Simulation summary

crystal	symmetry	case	functional	remark	volume [Å³/atom]	expt.
hexagonal CsTaS3	P6_3mc, hexagonal	(0001)-plane biaxial strain: -2%	PET-OMat-S (machine-learned potential)	-	28.9	-
orthorhombic TaSiCSn	Pmm2, orthorhombic	-	DFT (PBEsol)	-	16.5	-
defect chalcopyrite CdGa2S4	I-4	-	WC	-	22.4	volume 22.37 Å³/atom (diffraction)
hexagonal BaSrMn2O6	P-6m2, hexagonal	uniaxial strain ∥ [1-100]: +2.4%	MACE-MPA-0 (machine-learned potential)	not the ground state	14.0	-
PdNiIn2	P21/m	-	SevenNet-l3i5 (machine-learned potential)	-	17.7	-
KLaSn2O6	P4/mmm	at 5 GPa	MACE-MPA-0 (machine-learned potential)	-	13.4	-
rhombohedral ordered Sc0.6Al0.4N	R-3m, rhombohedral	uniaxial strain ∥ [0001]: -1%	PET-MAD-S 1.6 (machine-learned potential)	-	10.0	-
cubic LaLuAl2O6	Fm-3m, cubic	-	DFT (PBEsol)	-	10.3	-
orthorhombic Tb2Mn3Zn9	Cmcm, orthorhombic	-	DFT (PBE)	-	17.0	-
InAl3As4	Amm2	-	SevenNet-l3i5+D3(BJ) (machine-learned potential)	-	24.2	-
tetragonal TaNb2SbO10	P4mm, tetragonal	-	SevenNet-l3i5 (machine-learned potential)	-	19.3	-
cubic Co3PbC	Pm-3m, cubic	-	DFT (PBEsol)	-	11.4	-
FeNiSi2	Pmn21	-1.5% biaxial strain in the (001) plane	DFT (PBEsol)	-	11.4	-
CrFeZnIn	P4mm	-	PBE+rVV10L	-	15.1	-
monoclinic diantimony trisulfide	C2/m, monoclinic	-	PET-OMat-S+D3(BJ) (machine-learned potential)	-	23.9	Sb2S3 (Pnma): volume 24.30 Å³/atom (diffraction)
rhombohedral Na2Mn3AsO8	R-3m, rhombohedral	-	PBE+U	-	11.9	-